DFT results

We ran DFT (PBEsol) on Nb2ZrBa3O9 (P-3m1) and found that its a-axis lattice constant is 5.810 Å and its lattice parameter c is 7.112 Å.
When Nb at the Mo position (Nb_Mo) in ordered W0.5Mo0.5S2 (P-6m2) (+2% (0001) epitaxial strain, dopant fraction 1/4) is calculated with PBE+D3(BJ), the a-axis lattice constant is 3.213 Å, the lattice parameter c is 11.93 Å, the ⟨dNN⟩ (dopant site, 6-fold coordination) is 2.439 Å and the change in cell volume per atom is -0.807 %.
We ran DFT (PBE) on Ta at the Nb position (Ta_Nb) in W2NbCN2 (P3m1) (substituted fraction x = 1/4) and found that its a-axis lattice constant is 2.926 Å, its lattice parameter c is 8.626 Å, its ⟨dNN⟩ (dopant site, 6-fold coordination) is 2.265 Å and its change in cell volume per atom is 0.018 %.
We ran DFT (PBEsol) on γ-titanium aluminide (P4/mmm) and found that its a-axis lattice constant is 2.796 Å and its lattice parameter c is 4.037 Å. In experiments on TiAl (tetragonal P4/mmm), a = 2.831, c = 4.067 Å (phase in multiphase Ta-doped Ti-Al alloy, XRD Rietveld refinement).
When Zn2Li3SbO6 (C2/m) is calculated with DFT (PBE), the a-axis lattice constant is 5.320 Å, the unit cell dimension b is 9.157 Å, the lattice parameter c is 5.260 Å, the density is 5.102 g/cc, the mean NN distance is 2.076 Å and the cell angle beta (conventional cell) is 110.3 degrees.
We ran r2SCAN meta-GGA on Cd at the Cu position (Cd_Cu) in CuCaP (P63/mmc) (substituted fraction x = 1/8) and found that its a-axis lattice constant is 4.040 Å, its lattice parameter c is 8.043 Å, its ⟨dNN⟩ (dopant site, 3-fold coordination) is 2.473 Å and its change in cell volume per atom is 3.135 %.
When ordered Ga0.6Al0.4As (R3m) is calculated with DFT (PBE), the a-axis lattice constant is 4.062 Å, the lattice parameter c is 49.67 Å, the density is 4.475 g/cc, the mean NN distance is 2.484 Å and the shortest interatomic distance is 2.480 Å.
When Cl at the Se position (Cl_Se) (site 1 of 6) in PtSnTiSe6 (P3m1) (substituted fraction x = 1/24) is calculated with PBE+D3(BJ), the a-axis lattice constant is 3.711 Å, the lattice parameter c is 16.88 Å, the ⟨dNN⟩ (dopant site, 3-fold coordination) is 2.765 Å and the change in cell volume per atom is 0.634 %.
When Br at the Se position (Br_Se) (site 1 of 4) in a sheet of Sb3GaSe4Te2 (substituted fraction x = 1/8) is calculated with DFT (PBE) (remark: doubtful: the k-mesh, or the interpolation on it, may be too coarse), the a-axis lattice constant is 4.172 Å, the unit cell dimension b is 6.759 Å, the thickness excluding van der Waals radii is 8.306 Å and the per-atom area change ΔA/A0 is 1.851 %.
We ran DFT (PBE) on Sn2CuAgNi4 (R-3m) (+1.6% in-plane biaxial strain, (0001)-oriented (pseudocubic {111})) and found that its a-axis lattice constant is 4.370 Å and its lattice parameter c is 20.98 Å.
We ran DFT (PBEsol) on ordered Sc0.4In0.4Al0.2N (R3m) and found that its a-axis lattice constant is 3.173 Å and its lattice parameter c is 38.40 Å.
We ran DFT (PBE) on tungsten digermanide (I4/mmm) and found that its a-axis lattice constant is 3.342 Å, its lattice parameter c is 8.282 Å, its density is 11.81 g/cc, its mean NN distance is 2.701 Å and its mean separation ⟨d⟩ between germanium and its 10 closest neighbors is 2.746 Å. When it is measured, a = 3.32, c = 8.192 Å (powder, diffraction) and the density is 12.1 g/cm³ (MoSi2 type, X-ray density, Ge-rich limit of homogeneity range, X-ray powder diffraction).
When W at the Zr position (W_Zr) in Ti2Zr3Si3 (P63/mcm) (substituted fraction x = 1/12) is calculated with DFT (PBE), the a-axis lattice constant is 7.784 Å, the lattice parameter c is 5.302 Å, the ⟨dNN⟩ (dopant site, 15-fold coordination) is 3.073 Å and the change in cell volume per atom is -1.634 %.
We ran DFT (PBEsol) on Ni at the Cu position (Ni_Cu) in stannite-type copper manganese tin sulfide (substituted fraction x = 1/8) and found that its a-axis lattice constant is 5.401 Å, its lattice parameter c is 10.63 Å, its ⟨dNN⟩ (dopant site, 4-fold coordination) is 2.195 Å and its change in cell volume per atom is -0.955 %.
When B at the Ge position (B_Ge) in tetragonal germanium dioxide (substituted fraction x = 1/8) is calculated with r2SCAN meta-GGA, the a-axis lattice constant is 4.455 Å, the lattice parameter c is 2.831 Å, the ⟨dNN⟩ (dopant site, 6-fold coordination) is 1.984 Å and the change in cell volume per atom is 0.175 %.
When C at the B position (C_B) (site 2 of 3) in TiThB4 (Cmmm) (6.25% C doping) is calculated with r2SCAN meta-GGA, the a-axis lattice constant is 7.514 Å, the unit cell dimension b is 9.667 Å, the lattice parameter c is 3.726 Å, the ⟨dNN⟩ (dopant site, 3-fold coordination) is 1.870 Å and the change in cell volume per atom is -1.321 %.
When Pb2Ru (P42/mnm) is calculated with DFT (PBEsol), the a-axis lattice constant is 6.743 Å, the lattice parameter c is 3.371 Å, the density is 11.17 g/cc, the mean NN distance is 2.659 Å and the shortest interatomic distance is 2.659 Å.
When C15 Fe2Hf (Fd-3m) is calculated with DFT (PBE), the a-axis lattice constant is 7.007 Å. In the lab, it shows a = 7.02 Å.
We ran r2SCAN meta-GGA on barium metaplumbate (Imma) and found that its a-axis lattice constant is 6.053 Å, its unit cell dimension b is 8.546 Å, its lattice parameter c is 6.128 Å, its density is 8.225 g/cc and its mean NN distance is 2.278 Å. Experiment gives it a = 6.02, b = 6.063, c = 8.501 Å (orthorhombic distorted perovskite, ceramic, 300 K, Ibmm setting, X-ray powder diffraction, on the paper's own axes). Experiment gives BaPbO3 (perovskite, Pm-3m) a density of 8.3 g/cm³.
We ran rev-vdW-DF2 on PtSnS2Te2 (P2/m) (remark: doubtful) and found that its a-axis lattice constant is 5.703 Å.
We ran DFT (PBE) on Cd at the Ag position (Cd_Ag) (site 3 of 5) in beta-SnAg8Se6 (substituted fraction x = 1/16) and found that its a-axis lattice constant is 7.997 Å, its unit cell dimension b is 7.949 Å, its lattice parameter c is 11.43 Å, its ⟨dNN⟩ (dopant site, 2-fold coordination) is 2.696 Å and its change in cell volume per atom is 0.713 %.
When Ge2SbBiSe5 (P3m1) is calculated with rev-vdW-DF2, the a-axis lattice constant is 4.055 Å, the lattice parameter c is 16.18 Å, the density is 6.278 g/cc, the mean NN distance is 2.828 Å and the mean interlayer distance is 16.18 Å.
We ran DFT (PBEsol) on a (001) film of Si (about 10 Å thick) and found that its a-axis lattice constant is 4.766 Å, its mean NN distance is 2.421 Å and its thickness excluding van der Waals radii is 8.766 Å.
We ran DFT (PBE) on an atomically thin sheet of indium monoselenide and found that its a-axis lattice constant is 4.111 Å, its unit cell dimension b is 5.991 Å, its mean NN distance is 2.687 Å, its thickness excluding van der Waals radii is 3.390 Å and its mean separation ⟨d⟩ between selenium and its 3 closest neighbors is 2.700 Å.